First-principles data

SrZn2O3 [No. 71] by HSE06 → calculated band gap 2.84 eV
TaMo2Si6 [No. 21] by MACE-MPA-0 (machine-learned potential) → volume 13.8 Å³/atom
Ni3AgN [No. 221] by r2SCAN → lowest optical phonon at the zone centre (negative if imaginary) 150.1 cm⁻¹
MoAsP [No. 12] by PBEsol (remark: without LO-TO splitting) → highest zone-center phonon frequency 350 cm-1
YPtAuAg [No. 119] by MS-PBEl → density of states within about 0.2 eV of the Fermi level 0.379 states/eV per atom, mean Fermi velocity 5.673 10⁵ m/s
ordered Hf0.5Ti0.5Au [No. 99], under an applied pressure of 2.5 GPa by r2SCAN → density of states within about 0.2 eV of the Fermi level 0.482 states/eV per atom, mean Fermi velocity 4.649 10⁵ m/s
YPb2SbO6 [C2/m], +4.5% shear strain between [001] and [010] by LDA → calculated band gap 2.22 eV
Ba2LaS3 [No. 164], in the unit cell of Ca2LaS3 by PET-OMat-S (machine-learned potential) → lowest optical phonon at the zone centre (negative if imaginary) 109.8 cm⁻¹
LiY4Zn2Al [No. 166] by PBEsol → volume 22.6 Å³/atom
niggliite (PtSn), -1.5% (0001) biaxial strain by r2SCAN → strain normal to the (0001) plane 0.973 %
Sr3CaSO3 [No. 38] by MS-PBEl → volume 19.5 Å³/atom
VMo2CrO6 [No. 146], under an applied pressure of 6 GPa by HSE06 → calculated band gap 0.00 eV
HfSiC2 [No. 186], under an applied pressure of 10 GPa by MS2 → calculated band gap 1.12 eV
CaCoSn [No. 129] by r2SCAN → formation energy -0.32 eV/atom
n = 3 Ruddlesden–Popper Sr4Ti3O10, (001) plane strained biaxially by +1%, remaining dimensions unchanged by r2SCAN → lowest optical phonon at the zone centre (negative if imaginary) -110.8 cm⁻¹, mean electronic relative permittivity 5.093, long-wavelength refractive index (mean over directions) 2.257, birefringence (extraordinary less ordinary index) -0.034; vs experiment: unstrained Sr4Ti3O10 (I4/mmm): electronic permittivity = 4.7 (powder, infrared reflectivity fit)
CdThF6 [No. 225] by PBEsol → hole mass (harmonic mean over directions) 1.020 m_e, shear modulus (Hill average) 19.62 GPa, Young's modulus (Hill average) 53.46 GPa, elastic constant C11 147.7 GPa, elastic constant C12 22.96 GPa
NbB4 [Immm] by HSE06 → density of states within about 0.2 eV of the Fermi level 0.243 states/eV per atom, shear modulus (Hill average) 212.9 GPa, Young's modulus (Hill average) 501.8 GPa, Poisson's ratio (Hill average) 0.178, longitudinal speed of sound in a polycrystal 10.40 km/s, transverse speed of sound in a polycrystal 6.507 km/s
ordered Sc0.4In0.4Al0.2N [No. 166] by PBEsol → elastic constant C13 101.6 GPa, elastic constant C33 406.3 GPa, elastic constant C44 106.8 GPa, Poisson's ratio (Hill average) 0.257, longitudinal speed of sound in a polycrystal 7.664 km/s, transverse speed of sound in a polycrystal 4.380 km/s
LiAgGa2Se4 [No. 82] by r2SCAN → mean electron effective mass 0.18 m_e
CuGaAl [No. 216] by r2SCAN → volume 15.6 Å³/atom
MoRuP [No. 189] by PBEsol (remark: doubtful: the average over energy may be far from the value at the Fermi level itself, and can even change the other way) → density of states within about 0.2 eV of the Fermi level 0.926 states/eV per atom
SnSi4Ge2C [No. 8], -4.5% (001) biaxial strain by r2SCAN (remark: doubtful) → energy relative to the unstrained cell 38.51 meV/atom
Zr6WPt [No. 139] by r2SCAN → lowest optical phonon at the zone centre (negative if imaginary) 98.35 cm⁻¹
MgHg6Te7 [No. 160] by BEEF-vdW → volume 37.8 Å³/atom